Calculated properties

CsHgNiCl<sub>6</sub> (#5) | r2SCAN+U+rVV10 | average volume per atom 31.1 Å^3/atom
HfTiMn<sub>2</sub>Ir<sub>2</sub>Al<sub>2</sub> (#115) | r2SCAN meta-GGA | average volume per atom 15.1 Å^3/atom
LaIr<sub>2</sub>Ga<sub>2</sub> (#139) | r2SCAN meta-GGA | average volume per atom 18.8 Å^3/atom
C<sub>13</sub>H<sub>10</sub>Cl<sub>5</sub>NO (#2) | r2SCAN+rVV10 | average volume per atom 11.9 Å^3/atom
RbY(SeO3)2 (Pnma) | r2SCAN meta-GGA | average volume per atom 17.6 Å^3/atom; vs expt.: volume 17.33 Å³/atom (298 K, diffraction)
C<sub>12</sub>H<sub>6</sub>F<sub>4</sub> (#2) | r2SCAN+rVV10 | average volume per atom 10.2 Å^3/atom; vs expt.: volume 11.05 Å³/atom (150 K, diffraction)
Tl<sub>2</sub>PuBr<sub>6</sub> (#14) | r2SCAN+U | average volume per atom 36.4 Å^3/atom
palladium ditelluride (PdTe<sub>2</sub>) (#12) | r2SCAN+rVV10 | average volume per atom 25.1 Å^3/atom; vs expt.: PdTe2 (P-3m1): volume 23.90 Å³/atom (113 K, diffraction)
Ni<sub>5</sub>Pd<sub>5</sub>Pt<sub>2</sub> (#12) | r2SCAN meta-GGA | average volume per atom 13.4 Å^3/atom
Cs2Np2PuTe6 (C2/m) | r2SCAN+rVV10 | average volume per atom 42.9 Å^3/atom
FeNi5 (Amm2) | r2SCAN meta-GGA | average volume per atom 10.7 Å^3/atom
rhombohedral RbAc₂US₆ (R3) | r2SCAN+rVV10 | average volume per atom 31.2 Å^3/atom
KIn<sub>4</sub>Br<sub>5</sub> (#87) | r2SCAN+rVV10 | average volume per atom 35.1 Å^3/atom
Mn<sub>2</sub>Pd<sub>3</sub>Au<sub>3</sub> (#71) | r2SCAN meta-GGA | average volume per atom 16.0 Å^3/atom
Fe<sub>2</sub>Pd<sub>5</sub>Pt<sub>2</sub> (#12) | r2SCAN meta-GGA | average volume per atom 14.6 Å^3/atom
Sc<sub>4</sub>MgAgGa<sub>2</sub> (#166) | r2SCAN meta-GGA | average volume per atom 19.8 Å^3/atom
ZrMnPt<sub>6</sub> (#123) | r2SCAN meta-GGA | average volume per atom 15.6 Å^3/atom
PbNiIO<sub>6</sub> (#149) | r2SCAN meta-GGA | average volume per atom 13.6 Å^3/atom
Mn<sub>3</sub>Sb<sub>2</sub>O<sub>4</sub>I<sub>4</sub> (#64) | r2SCAN+U+rVV10 | average volume per atom 25.5 Å^3/atom
YZr (#57) | r2SCAN meta-GGA | average volume per atom 28.5 Å^3/atom
ordered Cs<sub>0.75</sub>Rb<sub>0.25</sub>H (#139) | r2SCAN+rVV10 | average volume per atom 30.0 Å^3/atom
C13H11NO3S (P-1) | r2SCAN+rVV10 | average volume per atom 9.6 Å^3/atom
AgNpCl<sub>6</sub> (#148) | r2SCAN+rVV10 | average volume per atom 26.2 Å^3/atom
Zr<sub>2</sub>Ti<sub>3</sub>Al (#190) | r2SCAN meta-GGA | average volume per atom 19.0 Å^3/atom
ScCm(BO3)2 (R-3) | r2SCAN meta-GGA | average volume per atom 11.4 Å^3/atom
Ta<sub>5</sub>Sn (#65) | r2SCAN meta-GGA | average volume per atom 18.4 Å^3/atom
LaAgSn (#194) | r2SCAN meta-GGA | average volume per atom 27.2 Å^3/atom
C<sub>4</sub>H<sub>4</sub>CuO<sub>6</sub> (#18) | r2SCAN+rVV10 | average volume per atom 8.6 Å^3/atom; vs expt.: volume 8.75 Å³/atom (200 K, diffraction)
Er5Ni3Al3Ge4 (Pmmn) | r2SCAN meta-GGA | average volume per atom 18.0 Å^3/atom; vs expt.: volume 18.06 Å³/atom (295 K, diffraction)
Ag<sub>6</sub>ZnAl<sub>5</sub> (#12) | r2SCAN meta-GGA | average volume per atom 16.1 Å^3/atom
Fe4Pd2Pt3 (C2/m) | r2SCAN meta-GGA | average volume per atom 14.1 Å^3/atom
Fr2AgF4 (Cmce) | r2SCAN meta-GGA | average volume per atom 22.3 Å^3/atom